We ran LDA on InAl3P3Sb [Pmm2, no. 25] ((001)-plane biaxial strain: -3%) (remark: without LO-TO splitting) and found that its top zone-centre optical mode is 448 cm^-1. We ran rigid-ion Morse (force field) on SrZrSi2O7 [C2, no. 5] and found that its cell volume per atom is 13.1 Å^3/atom. Experiment gives SrZrSi2O7 (P21/c) a volume of 13.28 Å³/atom (295 K, diffraction). When TiAuGa [F-43m, no. 216] is calculated with PBEsol, the Voigt-Reuss-Hill Poisson ratio ν_VRH is 0.333, the longitudinal sound speed in the polycrystalline material is 4.561 km/s, the polycrystalline transverse sound velocity is 2.284 km/s and the elastic-constant Debye temperature T_D is 290.3 K. When PtGaAgZn [P4mm, no. 99] is calculated with HSE06, the lowest ω_opt(Γ) (< 0 if imaginary) is 47.68 cm^-1. When Fe2CoGe [P4/mmm, no. 123] ((100)-plane biaxial strain: +0.5%) is calculated with HSE06, the cell volume per atom is 12.9 Å^3/atom. We ran r2SCAN+D3(BJ) on ZrV5Au2 [P-4m2] and found that its near-Fermi-level density of states (DOS, window half-width ≈ 0.4 eV) is 1.225 states/eV per atom and its mixing energy relative to V3Au and Zr3Au in the Pm-3n structure is 75.20 meV atom⁻¹. We ran HSE06 on SrPd3PtAg [R3m] and found that its cell volume per atom is 18.6 Å^3/atom. When ZnV2O6 [C2] is calculated with PBEsol, the cell volume per atom is 13.3 Å^3/atom.